Simulation summary

Crystal; Space group; Case; Theory; Remark; VBM depth below vacuum [eV]; experiment
SnAg2BaSe4(001) slab; I222; 8.6 Å thick film; PBEsol; -; 5.20; -
rutile (titanium dioxide); -; (100) facet, 4.6 Å thick film; RPBE; -; 7.84; TiO2 (P42/mnm): ionisation energy = 8.2 eV ((110) face)
BiSbI6; -; sheet; HSEsol; -; 6.91; -
tungsten disulfide; -; two-dimensional structure; LDA; -; 6.07; -
Mg2Si; Fm-3m; (110) surface, 6.7 Å film; SCAN; -; 4.16; -
Bi2OS2; P4/nmm; two-dimensional structure, 2-layer; HSE06@PBE; -; 5.21; -
lithium metatitanate(010) slab; Immm; 7.9 Å thick film; PBEsol; -; 6.06; -
TlMoCs2F6(110) slab; Fm-3m; 6.8 Å thick film; r2SCAN; -; 3.52; -
cesium triiodide(001) slab; Pnma; 5.2 Å thick film; r2SCAN; -; 6.27; -
rutile germanium dioxide(110) slab; -; 15.7 Å thick film; PBEsol; -; 7.81; -
silicon(001) slab; C2/m; H-terminated 7.9 Å slab; HSE06@PBE; -; 5.36; -
fluorite-type SrCl2; Fm-3m; (110) surface, 12.2 Å film; SCAN; -; 6.44; -
T2-MgAl2C2; P-3m1; (10-11) surface, 7.9 Å film; PW91; -; 3.59; -
GaInS2(100) slab; Pmn21; 5.7 Å thick film; HSE06@PBE; -; 6.23; -
Al3GaIn2P3As3(010) slab; Cm; 18.2 Å thick film; r2SCAN; -; 5.49; -
alpha-cadmium sulfate(100) slab; -; 9.8 Å thick film; PBEsol; -; 7.65; -
Zn2PBr; R3m; two-dimensional structure, 1-layer-thick film; r2SCAN; doubtful; 4.45; -
wurtzite aluminum arsenide(11-20) slab; -; 4.0 Å thick film; PBE; -; 5.70; AlAs (F-43m): ionisation energy = 6 eV
GeSiO4; P21212; (010) surface, 9.4 Å film; MS2; -; 7.64; -
SnGeS2Se2; Pm; sheet, 2 layers; LDA+SOC; doubtful; 6.27; -
Ge2SSe; Pmc21; two-dimensional structure, 2-layer; rev-vdW-DF2; doubtful; 4.91; Ge2SSe (alloy, Pnma): ionisation energy = 5.6 eV (XPS)
MgCdCl4; -; neutral Cl vacancy (next to 1 Cd and 2 Mg) in a sheet, 24-atom cell; HSE03; doubtful; 5.44; -
MoWS2Te2; Cm; two-dimensional structure, 2-layer; LDA; -; 5.19; -
cubic barium chloride(110) slab; Fm-3m; 15.5 Å thick film; PBEsol+D3(BJ); -; 5.93; -
zinc blende SiGe(110) slab; -; H-terminated 7.9 Å slab; HSE06@PBE; -; 4.90; -
GeSSe; P3m1; sheet, 2 layers; HSE06; doubtful: the step to a band edge, which was taken from another method's bands, may not hold here; 5.93; -
rock salt lead telluride(110) slab; -; 9.1 Å thick film; HSE06@PBE; -; 4.95; PbTe (Fm-3m): ionisation energy = 5 eV (photoemission threshold)
Al3P2As(010) slab; Imm2; 5.9 Å thick film; PBE; -; 5.22; -
GeCSi6(010) slab; Cm; 3.7 Å thick film; PBEsol; -; 4.93; -
ZrO2; Pca21; (100) surface, 10.5 Å film; r2SCAN; -; 7.64; -
Hf2ZrTiO8; Cmm2; (010) surface, 6.8 Å film; PBE; -; 7.31; -
SnBaS2(010) slab; P21/c; 6.0 Å thick film; PBE+D3; -; 3.70; -